First-principles data

## CsCl-type BrCs (Pm-3m, no. 221)
DFT-HSE06 results
atomic volume: 41.4 Å³ per atom

## 1T-Se2Zr
MS2 results
lattice parameter along the a axis: 3.783 angstrom
cell parameter along the c axis: 6.467 angstrom
experiment: a = 3.77 Å (CdI2 type)

## Ag2MoO4 (Fd-3m)
r²SCAN+rVV10 results
heat of formation: -1.32 eV/atom
experiment: formation enthalpy = -840.9 kJ/mol

## B3 BeS
AM05 results
atomic volume: 14.2 Å³ per atom

## Ag2RbS4Sb (P3221, no. 154)
HSE06, corrected for spin-orbit coupling results
heat of formation: -0.48 eV/atom

## Bi2Mo2O9 (P21/c, no. 14)
optB88-vdW results
atomic volume: 15.0 Å³ per atom
experiment: volume = 14.81 Å³/atom (diffraction)

## pyrochlore Hf2La2O7 (Fd-3m, no. 227)
r²SCAN+rVV10 results
lattice parameter along the a axis: 10.745 angstrom
experiment: a = 10.77 Å (pyrochlore)

## hcp Tc (P63/mmc)
r²SCAN+D3 results
atomic volume: 14.1 Å³ per atom
experiment: volume = 14.30 Å³/atom (diffraction)

## Cs2Sb (Pnma)
DFT-PBEsol results
lattice parameter along the a axis: 16.131 angstrom
unit cell dimension b: 6.365 angstrom
cell parameter along the c axis: 10.906 angstrom
experiment: a = 15.985, b = 6.319, c = 10.995 Å (diffraction, on the paper's own axes)

## AsSe3Tl3 (R3m, no. 160)
AM05 results
atomic volume: 29.0 Å³ per atom
experiment: volume = 28.50 Å³/atom (diffraction)

## rhombohedral Ni3S2
rVV10 results
lattice parameter along the a axis: 5.780 angstrom
cell parameter along the c axis: 7.172 angstrom
experiment: a = 5.746, c = 7.134 Å (heazelwoodite, rhombohedral)

## epsilon-I4Te
revPBE+D3 results
heat of formation: -0.09 eV/atom
experiment: I4Te (phase not stated): formation enthalpy = -35.9 kJ/mol (298.15 K, heat of solution)

## skutterudite LaP12Ru4
DFT (LDA) results
atomic volume: 15.0 Å³ per atom

## O12Rb2Se4Zn3 (P21/c, no. 14)
LAK results
heat of formation: -1.40 eV/atom

## kyawthuite (BiO4Sb) (C2/c, no. 15)
DFT-PBE results
remark: without LO-TO splitting
highest-frequency Γ mode without LO–TO splitting: 712 cm-1
experiment: highest zone-centre phonon = 783 cm⁻¹ (powder, Raman)

## As2Zn3 (P42/nmc, no. 137)
r²SCANh results
calculated band-gap energy: 0.70 eV
experiment: As2Zn3 (I41/acd): band gap = 1.0 eV

## Sc5Sn3 (P63/mcm, no. 193)
revPBE+D3 results
lattice parameter along the a axis: 8.324 angstrom
cell parameter along the c axis: 5.952 angstrom
experiment: a = 8.35, c = 6.055 Å (diffraction)

## Ba3GeS5 (Pnma, no. 62)
vdW-DF3-opt2 results
calculated band-gap energy: 1.99 eV
experiment: band gap = 3.0 eV (orthorhombic, single crystal)

## L21 InPd2Ti
HSEsol results
atomic volume: 15.9 Å³ per atom

## rhombohedral F3Ti (R-3c, no. 167)
HSE06+D3 results
calculated band-gap energy: 2.68 eV

## C4CdK2N4 (Fd-3m, no. 227)
r²SCAN+D4 results
elastic tensor component C33: 22.9 GPa
elastic tensor component C44: 2.3 GPa
elastic tensor component C66: 2.3 GPa

## Al5Co2 (P63/mmc, no. 194)
optB88-vdW results
longitudinal velocity of sound: 7.33 km/s
shear-wave speed: 4.32 km/s
Debye temperature TD: 594 K
experiment: Debye temperature = 601 K (single crystal, calorimetric, relaxation calorimetry)

## F4LiY (I41/a, no. 88)
DFT-HSE06 results
calculated band-gap energy: 10.29 eV
experiment: band gap = 10.48 eV

## ZnMn2O4 (I41/amd)
optB88-vdW results
atomic volume: 10.9 Å³ per atom
experiment: volume = 10.80 Å³/atom (diffraction)